Simulation summary

Mn2FeN3 [I4/mmm], (0 0 1) face; DFT (r2SCAN); work function 4.2 eV
Mg3N2 [Ia-3]; AMSET without the carriers' screening of phonons (r2SCAN's bands fitted to HSE06's, with spin-orbit coupling); mobility of holes at 900 K by AMSET 1 cm²/(V s); peak power factor with holes at 900 K by AMSET 6.0 μW/(cm K²); Seebeck coefficient with 10¹⁹ holes per cm³ at 900 K by AMSET 652 μV/K; peak figure of merit with holes at 900 K for an assumed lattice 0.50; mobility of holes at 900 K by AMSET along the second-best axis 1 cm²/(V s); rate at which polar phonons scatter holes in the pure crystal at 900 K 263.7 per ps
Zr2NbCd3 [P4/mmm]; DFT (r2SCAN); bulk modulus 89 GPa
Li2MgGa [P-43m]; DFT (r2SCAN); density 2.64 g/cm³; energy above competing phases -14 meV/atom; cohesive energy 2.19 eV/atom; states at Fermi level 0.28 per eV per atom
KTlGa2Te3 [P2/m], (1 1 1) face; r2SCAN+rVV10; surface energy 0.4 J/m²
RbTiF5 [Imma]; DFT (r2SCAN); electronic permittivity by r2SCAN 2.16
half-Heusler HfCoBi, gap: own, wavelength: 365, period: 100, width: 30, height: 150; Meep, on r2SCAN+rVV10; wire-grid extinction ratio at 365 nm 45.9 dB; wire-grid transmittance at 365 nm 61 %
Nb2B2C [R-3m]; DFT (r2SCAN); density 7.27 g/cm³; energy above competing phases 23 meV/atom; cohesive energy 7.28 eV/atom; states at Fermi level 0.41 per eV per atom
Zn3GaO4 [I-42m]; isotropic Eliashberg theory in r2SCAN; superconducting temperature by isotropic Eliashberg theory 0.0 K
Hg3V2O6 [P-1]; DFT (r2SCAN); energy above competing phases 3 meV/atom
Th5Sn3O [P63/mcm]; DFT (r2SCAN); net moment 0.0 μB per atom
MgPtTeO6 [P42nm], temperature: 300, mass of: Mg, mass: 65.4; Boltzmann equation in r2SCAN, with Mg's mass set to 65.4; share of the lattice thermal conductivity that is tunnelling between modes at 300 K by the Boltzmann equation in r2SCAN, with one element's mass changed 1.11 %; share of the heat-carrying phonons' scattering that is by four-phonon collisions at 300 K by the Boltzmann equation in r2SCAN, with one element's mass changed 5.7 %; free path beyond which half of the heat is carried at 300 K by the Boltzmann equation in r2SCAN, with one element's mass changed 102.3 nm; lattice thermal conductivity along a at 300 K by the Boltzmann equation in r2SCAN, with one element's mass changed 24.98 W/(m K); lattice thermal conductivity along b at 300 K by the Boltzmann equation in r2SCAN, with one element's mass changed 24.98 W/(m K); lattice thermal conductivity along c at 300 K by the Boltzmann equation in r2SCAN, with one element's mass changed 32.67 W/(m K)
Ca2AgN [Cmcm]; DFT-PBEsol; shear modulus 33 GPa; Young's modulus 83 GPa
Y3Ag2AuTe6 [P31m], temperature: 900, bands: hse06, carriers: holes, doping: 19; r2SCAN's bands fitted to HSE06's (with spin-orbit coupling); band gap of the bands used, in HSE06 with spin-orbit coupling 1.39 eV
Be9Sb2SiTe8 [P-4m2]; r2SCAN+rVV10; lattice thermal conductivity along a at 300 K by the Boltzmann equation in r2SCAN 44.87 W/(m K); lattice thermal conductivity along b at 300 K by the Boltzmann equation in r2SCAN 44.87 W/(m K); lattice thermal conductivity along c at 300 K by the Boltzmann equation in r2SCAN 35.13 W/(m K); free path beyond which half of the heat is carried at 300 K by the Boltzmann equation in r2SCAN 165.7 nm; mean lattice thermal conductivity with one isotope of each element at 300 K by the Boltzmann equation in r2SCAN 64.92 W/(m K); share of the heat-carrying phonons' scattering that is by four-phonon collisions at 300 K by the Boltzmann equation in r2SCAN 9.7 %
MgNiPt2O6 [R3]; r2SCAN+U; bulk modulus 211 GPa
GdCuO3 [Pbcm]; DFT (r2SCAN); calculated band gap 1.2 eV
V3N2 [R-3c]; DFT (r2SCAN); shear modulus 137 GPa; Young's modulus 357 GPa
MgCdS2 [R3m]; HSE06+D3; calculated band gap 2.7 eV
Ti3TcO [P4/mmm]; DFT (r2SCAN); shear modulus 102 GPa; Young's modulus 261 GPa
Bi4WO8Te [Pnc2], (100) surface; DFT (r2SCAN); ionization potential 5.5 eV
MgO2 [I4/mcm]; r2SCAN, harmonic; lowest optical phonon at Γ (negative if imaginary) by r2SCAN 278 cm⁻¹; highest phonon at Γ without the LO shift by r2SCAN 921 cm⁻¹; lowest phonon among the waves that double the cell (negative if imaginary) by r2SCAN 153 cm⁻¹; most imaginary phonon (negative, or 0 if there is none) by r2SCAN 0 cm⁻¹; top of the phonon spectrum by r2SCAN 921 cm⁻¹; mean phonon frequency by r2SCAN 417 cm⁻¹
BaBe2As2 [I4/mmm], (1 0 2) face; r2SCAN+rVV10; surface energy 0.7 J/m²
KTlBaZn2Si2Te8 [P222], (010) surface; DFT (r2SCAN); surface energy 0.2 J/m²
LiBeP [P63mc]; r2SCAN+rVV10; density 2.09 g/cm³; energy above competing phases 73 meV/atom; cohesive energy 3.61 eV/atom [experimental value: LiBeP (anti-PbFCl type, P4/nmm): density 1.98 g/cm³]
K2NiF6 [P-3m1]; DFT (r2SCAN); energy of formation -2.5 eV per atom [experimental value: K2NiF6 (Fm-3m): formation enthalpy -1963 kJ/mol (at 298 K, by solution calorimetry)]
Ag2BeGeTe4 [I-4], (1 1 0) face; r2SCAN+rVV10; surface energy 0.5 J/m²
BaW6Br3Cl11 [P1]; hybrid DFT (HSE06); lattice thermal conductivity along a at 300 K by the Boltzmann equation in HSE06 0.27 W/(m K); lattice thermal conductivity along b at 300 K by the Boltzmann equation in HSE06 0.29 W/(m K); lattice thermal conductivity along c at 300 K by the Boltzmann equation in HSE06 0.29 W/(m K); free path beyond which half of the heat is carried at 300 K by the Boltzmann equation in HSE06 9.8 nm; mean lattice thermal conductivity with one isotope of each element at 300 K by the Boltzmann equation in HSE06 0.29 W/(m K); share of the heat-carrying phonons' scattering that is by four-phonon collisions at 300 K by the Boltzmann equation in HSE06 27.5 %
GeSeS [I-42d], gap: HSE06, wavelength: 193, period: 100, width: 30, height: 150; Meep, on PBEsol with the gap of HSE06; wire-grid extinction ratio at 193 nm 27.6 dB; wire-grid transmittance at 193 nm 31 %
Sc2Ge2O7 [Fd-3m], (1 1 0) face; r2SCAN+rVV10 (remark: may be polar); surface energy 1.9 J/m²
MgAl3As3Te [Pmn21]; DFT (r2SCAN); net moment 0.0 μB per atom
AlGePN4 [P21/m], temperature: 300; Boltzmann equation in PET-MAD, on a structure that the potential relaxed and DFT didn't; mean lattice thermal conductivity at 300 K by the Boltzmann equation in a learned potential 50.85 W/(m K); lattice thermal conductivity in its best direction at 300 K by the Boltzmann equation in a learned potential 81.87 W/(m K); lattice thermal conductivity in its worst direction at 300 K by the Boltzmann equation in a learned potential 27.62 W/(m K); ratio of the best direction's lattice thermal conductivity to the worst's at 300 K by the Boltzmann equation in a learned potential 2.96; mean lattice thermal conductivity with one isotope of each element at 300 K by the Boltzmann equation in a learned potential 54.05 W/(m K); mean width of the phonons, as a share of their frequency, at 300 K by the Boltzmann equation in a learned potential 0.51 %